Simulation summary

r2SCAN+rVV10 gives PdTeSe [P2_1/c, #14] (-0.8% uniaxial strain along [010]) (remark: without LO-TO splitting) a maximum zone-center phonon frequency (no LO-TO splitting) of 232 cm^-1.

PET-OMAD-S (machine-learned potential) gives BeAg2SnS4 [I-42m] (remark: without LO-TO splitting) a maximum zone-center phonon frequency (no LO-TO splitting) of 548 cm^-1.

PET-OMAD-S (machine-learned potential) gives Zr3Ga [P6_3/mmc, #194] (remark: without LO-TO splitting) a maximum zone-center phonon frequency (no LO-TO splitting) of 215 cm^-1.

MACE-MPA-0 (machine-learned potential) predicts that Ga3B4P7 [I-4m2] (-1% biaxial strain in the (100) plane) (remark: without LO-TO splitting) has a maximum zone-center phonon frequency (no LO-TO splitting) of 518 cm^-1.

HSE06 gives BePbGe2P4 [I-4, #82] (on the lattice of BeCdGe2P4) (remark: without LO-TO splitting) a maximum zone-center phonon frequency (no LO-TO splitting) of 538 cm^-1.

r²SCAN gives Mn4Co3Ni [P4/mmm, #123] (remark: without LO-TO splitting) a maximum zone-center phonon frequency (no LO-TO splitting) of 316 cm^-1.

MACE-MPA-0 (machine-learned potential) predicts that SrLaSi2 [Pmc2_1, #26] (remark: without LO-TO splitting) has a maximum zone-center phonon frequency (no LO-TO splitting) of 284 cm^-1.

r²SCAN predicts that CaYAg2Ge2 [P-3m1, #164] (remark: without LO-TO splitting) has a maximum zone-center phonon frequency (no LO-TO splitting) of 200 cm^-1.

LDA predicts that 1T-niobium diselenide (at 4 GPa) (remark: without LO-TO splitting) has a maximum zone-center phonon frequency (no LO-TO splitting) of 323 cm^-1.

BEEF-vdW predicts that PbCdSn2Se4 [P2/m, #10] (remark: without LO-TO splitting) has a maximum zone-center phonon frequency (no LO-TO splitting) of 145 cm^-1.

PET-OMAD-S (machine-learned potential) gives AuInGe [F-43m, #216] (remark: without LO-TO splitting) a maximum zone-center phonon frequency (no LO-TO splitting) of 135 cm^-1.

r²SCAN gives WC-type tantalum carbide (+2.25% shear strain between [11-20] and [1-100]) (remark: without LO-TO splitting) a maximum zone-center phonon frequency (no LO-TO splitting) of 504 cm^-1.

HSE06 predicts that MnHfF6 [R-3, #148] (remark: without LO-TO splitting) has a maximum zone-center phonon frequency (no LO-TO splitting) of 650 cm^-1.

LDA predicts that ordered TiSSe0.5Te0.5 [P3m1, #156] (remark: without LO-TO splitting) has a maximum zone-center phonon frequency (no LO-TO splitting) of 380 cm^-1.

PET-OMat-S (machine-learned potential) predicts that K2TiBr4Cl2 [I4/mmm, #139] (remark: without LO-TO splitting) has a maximum zone-center phonon frequency (no LO-TO splitting) of 340 cm^-1.

rigid-ion Morse (force field) gives Gd2Si2O7 (gadolinium pyrosilicate) [C2/m, #12] (+1.5% biaxial strain in the (100) plane, other dimensions held) (remark: without LO-TO splitting) a maximum zone-center phonon frequency (no LO-TO splitting) of 962 cm^-1.

r²SCAN gives BeCuGaS3 [Cm, #8] (on the lattice of BeCuGaSe3) (remark: without LO-TO splitting) a maximum zone-center phonon frequency (no LO-TO splitting) of 457 cm^-1.

r²SCAN predicts that ordered In0.5GaAl0.5NAs [Pm, #6] (remark: without LO-TO splitting) has a maximum zone-center phonon frequency (no LO-TO splitting) of 524 cm^-1.

rVV10 predicts that CaZnAsCl [R-3m] (remark: without LO-TO splitting) has a maximum zone-center phonon frequency (no LO-TO splitting) of 260 cm^-1.

r2SCAN+D3(BJ) gives epsilon-indium monoselenide [P-6m2, #187] (at 4 GPa) (remark: without LO-TO splitting) a maximum zone-center phonon frequency (no LO-TO splitting) of 246 cm^-1. In experiments on InSe (P-6m2) at ambient pressure, the highest zone-centre phonon is 226 cm⁻¹ (Raman scattering).

r²SCAN gives YInS3 [Pnma, #62] (remark: without LO-TO splitting) a maximum zone-center phonon frequency (no LO-TO splitting) of 332 cm^-1.

GFN1-xTB (tight binding) predicts that VTiCN [R3m, #160] (at 5 GPa) (remark: without LO-TO splitting) has a maximum zone-center phonon frequency (no LO-TO splitting) of 583 cm^-1.

r²SCAN gives B6Sb5P [P31m, #157] (+3% shear strain between [11-20] and [0001]) (remark: without LO-TO splitting) a maximum zone-center phonon frequency (no LO-TO splitting) of 693 cm^-1.

r²SCAN gives Cd5ZnSSe5 [R3, #146] (remark: without LO-TO splitting) a maximum zone-center phonon frequency (no LO-TO splitting) of 269 cm^-1.